formula & symmetry & system & method & result & experimental value \\
\hline
yttrium iron oxide (Y₃Fe₅O₁₂) & Ia3̄d & - & r²SCAN+D3 & magnetization M 0.25 μB/atom & saturation moment per atom 0.248 μB (garnet, 0 K) \\
europium bismuth tungsten oxide (EuBiW₂O₉) & Pnma & - & PBE+D3 & unit-cell edge length a 32.651 Å; cell parameter along the b axis 5.692 Å; c-axis length 3.983 Å & a = 32.295, b = 5.652, c = 3.985 Å (293 K, diffraction, on the paper's own axes) \\
tantalum chloride (TaCl₄) & C2/m & - & PBE+D3 & unit-cell edge length a 11.859 Å; cell parameter along the b axis 6.773 Å; c-axis length 8.230 Å; beta 131.62 ° & a = 11.898, b = 6.775, c = 8.145 Å (diffraction cell quoted from ICSD 402406, on the paper's own axes) \\
barium yttrium copper oxide (Ba₂YCu₃O₇) & Pmmm & - & LDA & G_iso 69.2 GPa; polycrystalline Young's modulus E 180 GPa; ν (polycrystalline) 0.298; elastic stiffness c11 258 GPa; elastic stiffness c12 146 GPa; elastic stiffness c13 87.1 GPa & shear modulus 38.5 GPa (291 K, bulk YBCO with microcracks), Young's modulus 157.9 GPa (powder, 0 K, ultrasonic pulse-echo), Poisson's ratio 0.26 \\
zinc selenide (ZnSe) & - & based on the r2SCAN crystal structure & QSGW & calculated band-gap energy 3.36 eV & band gap 2.6 eV (0 K) \\
alpha-Zn3P2 & P42/nmc & - & r²SCAN+D3 & volume per atom 17.9 A^3/atom & volume 18.59 Å³/atom (diffraction) \\
hcp Y & P63/mmc & - & r²SCAN & bulk elastic modulus 42 GPa & bulk modulus 41.2 GPa (CRC Handbook value) \\
barium bismuth indium sulfide (Ba₂BiInS₅) & Cmc2₁ & - & vdW-DF-cx & calculated band-gap energy 1.39 eV & optical gap 1.55 eV (powder, 298 K, diffuse reflectance) \\
chalcopyrite-type ZnSnSb₂ & - & - & LDA & ΔEf -0.01 eV atom⁻¹ & - \\
cubic perovskite SrGeO₃ & - & - & optB88-vdW & ΔEf -2.45 eV atom⁻¹ & - \\
zircon-type LuPO₄ & I4₁/amd & - & rev-vdW-DF2 & ΔEf -3.12 eV atom⁻¹ & formation enthalpy -1956 kJ/mol (powder, 298.15 K, oxide-melt solution calorimetry) \\
Ca2Fe2O5 & Pnma & - & r²SCAN+U & local spin moment on Fe 3.89 μB & ordered moment 4.5 μB (for Fe, 4.2 K) \\
AuTeI & P2₁/c & - & PBE & volume per atom 37.6 A^3/atom & volume 32.36 Å³/atom (diffraction) \\
geikielite (MgTiO3) & R-3 & - & vdW-DF2 & elastic stiffness c33 249 GPa; elastic stiffness c44 69.9 GPa; elastic stiffness c66 89.6 GPa & - \\
half-Heusler HfPdSn & F4̄3m & - & PBE0 & volume per atom 21.0 A^3/atom & volume 20.83 Å³/atom (diffraction) \\
tetragonal ZrO₂ & - & - & PBE0 & volume per atom 11.2 A^3/atom & volume 11.16 Å³/atom (diffraction) \\
potassium ytterbium tungsten oxide (KYbW₂O₈) & C2/c & - & LDA & magnetization M 0.08 μB/atom & - \\
LaV2Al20 & Fd-3m & - & rVV10 & sound velocity, longitudinal 7.15 km/s; shear sound velocity 4.28 km/s; Debye temp. 549 K & Debye temperature 510 K (calorimetric, approximate value, specific heat) \\
alpha-NiS & - & - & HSE06 & G_iso 52.5 GPa; polycrystalline Young's modulus E 136 GPa; ν (polycrystalline) 0.291; elastic stiffness c11 187 GPa; elastic stiffness c12 75.8 GPa; elastic stiffness c13 65.8 GPa & - \\
cobalt phosphide (CoP) & Pnma & - & PBE & magnetization M 0.00 μB/atom & - \\
ZrB12 & Fm-3m & - & r²SCANh & G_iso 216 GPa; polycrystalline Young's modulus E 501 GPa; ν (polycrystalline) 0.157; elastic stiffness c11 448 GPa; elastic stiffness c12 141 GPa; elastic stiffness c13 141 GPa & C11 443 GPa (low-temperature measurement), C12 129 GPa (low-temperature measurement) \\
rock salt NaI & - & - & LDA & G_iso 10.8 GPa; polycrystalline Young's modulus E 27.5 GPa; ν (polycrystalline) 0.279; elastic stiffness c11 44.4 GPa; elastic stiffness c12 9.0 GPa; elastic stiffness c13 9.0 GPa & shear modulus 8.4 GPa, Young's modulus 22 GPa, Poisson's ratio 0.28, C11 29.31 GPa (single crystal, 293 K, ultrasonic), C12 9 GPa (cubic, single crystal, 298 K) \\
cristobalite-type BPO₄ & I4̄ & based on the r2SCAN crystal structure & LC-ωPBE & calculated band-gap energy 15.38 eV & - \\
neodymium telluride (Nd₂Te₃) & Pnma & - & HSE06 & unit-cell edge length a 12.300 Å; cell parameter along the b axis 4.419 Å; c-axis length 12.012 Å & a = 12.186, b = 4.387, c = 11.869 Å (153 K, diffraction, on the paper's own axes) \\